Calculated properties

When SmRhBi [Pnma, no. 62] is calculated with r2SCAN, the bulk elastic modulus is 103 GPa.
We ran PBEsol on IrBe<sub>2</sub>Al [Fm-3m, no. 225] and found that its bulk elastic modulus is 187 GPa.
We ran r2SCAN+rVV10 on BeAl2Te4 [Amm2] and found that its bulk elastic modulus is 36 GPa.
When pyrochlore Gd<sub>2</sub>Sn<sub>2</sub>O<sub>7</sub> is calculated with r2SCAN, the bulk elastic modulus is 185 GPa. Measurements on it find a bulk modulus of 193 GPa (polycrystal, ultrasonic resonance).
When Cs<sub>6</sub>Ni<sub>5</sub>O<sub>9</sub>(O<sub>2</sub>) [P-1, no. 2] is calculated with r2SCAN+U, the bulk elastic modulus is 24 GPa.
We ran r2SCAN on SrCaNi2H6 [P4/mmm] and found that its bulk elastic modulus is 94 GPa.
We ran r2SCAN+U on AlVO<sub>4</sub> [P3<sub>1</sub>21, no. 152] and found that its bulk elastic modulus is 13 GPa.
We ran r2SCAN on LuScAl<sub>2</sub>O<sub>6</sub> [Pmc2<sub>1</sub>, no. 26] and found that its bulk elastic modulus is 225 GPa.